When tetragonal La$_2$Lu$_2$Si$_2$O [I4/mmm] is calculated with r²SCAN, the density is 7.193 g/cm³, the mean distance to the nearest neighbour is 2.626 Å, the lattice constant a is 4.471 Å, the lattice constant c is 16.16 Å and the mean distance from Si to its 9 nearest neighbours is 3.148 Å.

When tetragonal VZnAlGa [I$\bar{4}$m2] (3/3 superlattice) is calculated with GGA-PBEsol, the formation energy is -0.16 eV per atom.

We ran PBEsol+DMFT on Fe4Ni2AlGa [P-4m2] (1 + 1 superlattice) and found that its largest lasting moment of a d shell in the paramagnet is 2.364 μB and its largest instantaneous moment of a d shell is 2.635 μB.

We ran PBEsol+DMFT on orthorhombic Y$_6$HfTiO$_2$ [Pmma] (2/2 superlattice) and found that its largest lasting moment of a d shell in the paramagnet is 0.870 μB, its largest instantaneous moment of a d shell is 1.837 μB and its mass enhancement of the quasiparticles is 1.241.

We ran GGA-PBEsol on rhombohedral CdHgSeS [R$\bar{3}$m] (2/2 superlattice) and found that its formation energy is -0.28 eV per atom.

When CaIrO3 (Cmcm) is measured, the volume is 11.34 Å³/atom (diffraction). When orthorhombic CaIrO$_3$ [Cmcm] is calculated with r²SCAN, the volume is 11.3 Å³ per atom.

We ran HSE on tetragonal Ga$_2$S$_2$Te [I4$_1$md] and found that its lattice constant a is 7.140 Å, its lattice constant c is 10.25 Å, its density is 4.208 g/cm³ and its mean distance from Ga to its 4 nearest neighbours is 2.387 Å.

When orthorhombic LaZrScSi [Amm2] (1/1 superlattice) is calculated with GGA-PBEsol, the volume is 23.7 Å³ per atom.

We ran OFR2 on tetragonal FePtNi$_2$ [I$\bar{4}$m2] (remark: doubtful: it includes the strain energy of another functional's geometry) and found that its formation energy is -0.15 eV per atom.

We ran GGA-PBEsol on orthorhombic Sc$_2$CoNiZn$_2$ [Pmma] (1/1 superlattice) and found that its volume is 14.4 Å³ per atom.

We ran r2SCAN+rVV10 on orthorhombic Cu$_3$Ag$_3$Al$_2$ [Pmm2] (1/1 superlattice) and found that its volume is 14.3 Å³ per atom.

We ran PET-OMat-S (machine-learned potential) on monoclinic Ag$_2$AlInSe$_4$ [P2$_1$] (2/2 superlattice) and found that its formation energy is -0.45 eV per atom.

We ran SevenNet-0 (machine-learned potential) on V2Fe [I4/mmm] and found that its formation energy is -0.21 eV per atom.

When Mn2Rh2Co2AlGa [P-4m2] (1 + 1 superlattice) is calculated with HSE, the density of states within about 0.4 eV of the Fermi level is 0.387 states/eV per atom, the spin polarisation near the Fermi level is -43.26 % and the largest spin moment on one atom is 3.913 μB.

When monoclinic LaGaTeSe [Pm] (4/4 superlattice) is calculated with HSE, the median energy of the optical transitions is 3.997 eV.

When TaVCo2Ni2Si6 [Pm] (1 + 1 superlattice) is calculated with r²SCAN (remark: doubtful: the gap is so narrow that the bands may be crossed or inverted), the theoretical band gap is 0.11 eV.